Calculated properties

1. CoNiSi4 [Fddd], neutral Co vacancy, 24-atom cell: r2SCAN electronic density of states near the Fermi level (within about 0.4 eV) 0.225 states/eV per atom
2. S4SnZr [P2/m], two-dimensional crystal, 1 layer thick: optB88-vdW EA 6.61 eV
3. ordered InAs0.75Sb0.25 [Amm2]: PBEsol lattice constant a 4.384 Å, lattice constant b 8.777 Å, c-axis length 12.40 Å
4. aluminum orthotantalate (110) surface [I4_1md], d_slab = 9.2 Å: PBEsol ionization potential 7.99 eV
5. ordered Sn0.5Ge0.5S0.5Se0.5 [P2_1/m], two-dimensional crystal, 2L: PBE0@PBE calculated bandgap energy 1.91 eV
6. Ca2PtZn [Amm2], (010) surface, 6.3 Å film: PBE electronic density of states near the Fermi level (within about 0.2 eV) 0.455 states/eV per atom
7. BiIr2NbS8, neutral missing iridium atom (site 2 of 2) in a sheet, 36-atom supercell: LDA (remark: doubtful: the moment doesn't fit the electron count, so bands are partly filled on this k-mesh) calculated largest energy gap near the Fermi level 0.249 eV, calculated energy gap between occupied and unoccupied states 0.023 eV
8. zinc tin trioxide (001) surface [C2/m], d_slab = 7.7 Å: MACE-MPA-0 (machine-learned potential) surface formation energy 0.84 J/m²
9. CaGe2Pd2 [I4/mmm]: PBE atomic volume 19.3 A^3/atom
10. GeSc2SeTe3 (010) surface [Imm2], d_slab = 14.5 Å: HSE06 calculated minimum vertical band gap 0.955 eV
11. NaCl-type cadmium monosulfide, antimony atom occupying a sulfur lattice site, sublattice concentration 1/16: PBEsol (remark: doubtful: the moment doesn't fit the electron count, so bands are partly filled on this k-mesh) M_tot per cell 0.768 Bohr magnetons, maximum local spin moment 0.095 Bohr magnetons
12. C14 Laves phase TiFe2 [P63/mmc]: LDA electronic density of states near the Fermi level (within about 0.4 eV) 1.450 states/eV per atom, spin polarization around the Fermi energy -8.85 %, maximum local spin moment 0.898 Bohr magnetons [lab value: ordered moment = 1.4 μB (for Fe, the largest, on the 6h site, at 4 K)]
13. cuprite-type Ag2O [Pn-3m], (111) surface, 8.0 Å film: vdW-DF-C09 calculated bandgap energy 0.63 eV [lab value: bulk Ag2O (Pn-3m): band gap = 1.2 eV (300 K)]
14. Ge3Sn2Si3 [Cm]: PBE E_f 0.10 eV/atom
15. AlGaNP (11-20) surface [P3m1], d_slab = 5.2 Å: LDA EA 4.42 eV
16. ordered In0.8Al0.2Sb (11-20) surface [R3m], d_slab = 4.6 Å: PBEsol ionization potential 4.89 eV
17. BiO6Sc3 [R3]: MACE-MPA-0 (machine-learned potential) compression modulus 146 GPa
18. TiSiO4 [P21]: HSE06 calculated minimum vertical band gap 5.888 eV
19. ordered PbZr0.5Ti0.5O3 [Pm]: PBE lattice constant a 4.034 Å, lattice constant b 7.987 Å, c-axis length 4.451 Å
20. As6In7Sb [R3m]: r2SCAN E_f -0.36 eV/atom
21. AsB4Sb3 [P-43m]: PET-OMAD-S (machine-learned potential) G_Hill 74.49 GPa, VRH-averaged elastic modulus E 181.2 GPa, mixing enthalpy with respect to F-43m BSb and F-43m BAs 36.34 meV per atom, ν_VRH 0.216, HV (empirical estimate) 11.25 GPa, polycrystalline longitudinal sound velocity 5.851 km s⁻¹
22. chromic chloride, two-dimensional crystal: PBEsol EA 4.72 eV
23. AsGaIn2Sb2 (010) surface [Imm2], d_slab = 5.7 Å: PBEsol (remark: doubtful) electronic density of states near the Fermi level (within about 0.2 eV) 0.429 states/eV per atom
24. ordered AlTa0.25Nb0.75O4 [Immm], neutral niobium-on-aluminum antisite defect (site 2 of 2), 24-atom host supercell, chemical potentials taken from the elemental phases: PBEsol formation energy 1.40 eV
25. Hf4N6NbZr [P3m1], neutral niobium-on-hafnium antisite defect (site 3 of 4), 36-atom host supercell, chemical potentials taken from the elemental phases: PET-OMAD-S (machine-learned potential) formation energy 1.43 eV
26. δ′-NbN [P63/mmc], (10-10) surface, 10.2 Å film: PBE electronic density of states near the Fermi level (within about 0.2 eV) 0.479 states/eV per atom
27. tungsten monophosphide [P-6m2], sulfur atom occupying a phosphorus lattice site, 12.5% S doping: vdW-DF-C09 electronic density of states near the Fermi level (within about 0.4 eV) 0.382 states/eV per atom
28. fluorite-type strontium difluoride: HSE06@PBE calculated bandgap energy 9.13 eV
29. InO4ScZn [R3m]: PBE atomic volume 13.0 A^3/atom
30. BiSb3Se3Te3 [Pm]: PBE+D3 (remark: doubtful: the gap is so narrow that the bands may be inverted) reciprocal of the direction-averaged inverse hole effective mass 0.183 m0
31. ordered Al0.5Ga0.5N [P3m1], neutral nitrogen-on-aluminum antisite defect, 36-atom host supercell, chemical potentials taken from the elemental phases: PBE+D3(BJ) (remark: doubtful: it includes the strain energy of another functional's geometry) formation energy 8.84 eV
32. ZrTiO4 [C2/m]: PBEsol E_f -3.30 eV/atom [lab value: ZrTiO4 (orthorhombic alpha-PbO2 type, disordered, Pbcn): formation enthalpy = -2015 kJ/mol (powder, 298 K, oxide-melt solution calorimetry with tabulated oxide enthalpies)]